Calculated properties

trigonal TaWMoN3 (space group P3m1), Bi_Ta center, 1 out of 4 by GGA-PBEsol → substitution energy 6.33 eV
trigonal In6Al5GaS6Se6 (space group P31m) by PBE+D3(BJ) → calculated bandgap 1.13 eV
hexagonal WSSe (space group P-6m2), Nb_W center (next to 6 S), 1 out of 8 by optB88-vdW → calculated largest gap near EF 0.722 eV, calculated E_gap (HOMO-LUMO) 0.000 eV [observed: WSSe (P3m1): optical gap 1.84 eV (film, 1 layer, photoluminescence band centre)]
TaMoTe4, 2D form by PET-OMAD-S (machine-learned potential) → E_f -0.29 eV per atom
rhombohedral Ti4CN3 (11-20) (space group R-3m), thickness t = 6.0 Å by LDA → workfunction 3.87 eV
rhombohedral Al2CS (11-20) (space group R-3m), thickness t = 4.8 Å by GGA-PBE → surface formation energy 1.60 J m-2
zinc-blende GaSb (space group F-43m), (110) surface, 4.3 Å film by GGA-PBEsol → CBM depth below vacuum 3.92 eV [observed: electron affinity 4.06 eV (single crystal, (110) face, photoelectric threshold minus gap)]
tetragonal Li4NH (001) (space group I4_1/a), thickness t = 12.3 Å by PBE+D4 → ionization energy 2.38 eV
cubic Cd4S3O (space group P-43m) by r²SCAN (remark: doubtful: it includes the strain energy of another functional's geometry) → E_f -0.84 eV per atom
trigonal WNbS2Se2 (space group P3m1), neutral Se_S center (next to 3 Nb), 24 atoms per supercell, pure elements as reference by optB86b-vdW (remark: doubtful: it includes the strain energy of another functional's geometry) → formation energy E_f 0.64 eV
monoclinic ZnWO4 (001), thickness t = 10.0 Å by GGA-PBEsol → CBM depth below vacuum 4.79 eV
orthorhombic Ca3GeO (space group Imma) by GGA-PBEsol → E_f -1.64 eV per atom
orthorhombic GeSe, 2D form, thickness of 4 layers by r²SCAN → ionization energy 4.72 eV [observed: GeSe (orthorhombic (GeS-type, Pnma)): ionisation energy 5.47 eV (photoemission)]
orthorhombic AlInBPAs2 (space group C222_1) by GGA-PBE → conduction-band effective mass 0.13 mₑ
trigonal Ga4Al2N5P (space group P3m1), neutral V_Al center (next to 1 N), 36 atoms per supercell, pure elements as reference by LDA → formation energy E_f 0.22 eV
tetragonal TiO2 (space group I4_1/amd), In_Ti center, +2.4% (001) epitaxial strain, dopant fraction 1/8 by SevenNet-0+D3(BJ) (machine-learned potential) → substitution energy 5.21 eV
pyrite-type CdSe2 (001), thickness t = 6.7 Å by GGA-PBE → surface formation energy 0.13 J m-2
tetragonal Ba6HfTiO10 (space group I-42m) by GGA-PBE (remark: doubtful) → reciprocal of the direction-averaged inverse hole effective mass 1.261 mₑ
monoclinic InGaN2 (space group Cm), Ge_Ga center (site 2 of 3), 1 out of 9 by PBEsol+D3(BJ) (remark: doubtful: it includes the strain energy of another functional's geometry) → substitution energy 1.31 eV
Bi3SbTe6 (space group Cm), sheet, 1 layer by PBE+D3(BJ) → E_f -0.11 eV per atom
monoclinic W2MoS5Se (space group Cm), 2D form, thickness of 2 layers by HSE06@PBE → calculated bandgap 1.75 eV
Zn5S2SeTe2 (space group Imm2), (010) surface, 4.1 Å film by PET-OMat-S+D3(BJ) (machine-learned potential) → surface formation energy 0.44 J m-2
trigonal ScCuSi (space group P31m), Hf_Sc center, 1 out of 9 by r2SCAN+D3(BJ)-ATM (remark: doubtful: it includes the strain energy of another functional's geometry) → substitution energy 0.33 eV
orthorhombic HfTiSi2 (100) (space group Pmn2_1), thickness t = 7.4 Å by PET-OMat-S (machine-learned potential) → surface formation energy 1.85 J m-2
Hg3Sb2S2Cl8 (space group C2/m) by SevenNet-l3i5+D3(BJ) (machine-learned potential) → Debye temperature ΘD from the average sound velocity 153.8 K
rhombohedral Hf3Se5Te (space group R3), 2D form, layer count 1 by PBE+D3(BJ) → CBM depth below vacuum 4.88 eV
monoclinic GeSi2N4 (001) (space group P2_1/m), thickness t = 13.6 Å by GGA-PBEsol → mean nearest-neighbour (NN) spacing 1.741 Å, film thickness measured between the outermost atomic centers 14.39 Å, shortest interatomic distance 1.704 Å
Y2NP (space group R-3m), La substituting for Y, 1 in 14 by GGA-PBE (remark: doubtful: it includes the strain energy of another functional's geometry) → substitution energy 0.82 eV
rhombohedral B2O3 (space group R-3c), 2D form, layer count 1 by r2SCAN+rVV10 → CBM depth below vacuum 1.18 eV
In3GaP4 (space group Cm), (010) surface, 4.1 Å film by GGA-PBEsol → CBM depth below vacuum 3.70 eV
LiTaO3 (space group C2/m) by GGA-PBEsol → Ta–neighbour distance averaged over the 6 closest atoms 1.991 Å
trigonal YScInN3 (11-20) (space group P3m1), thickness t = 6.6 Å by GGA-PBEsol → ionization energy 3.84 eV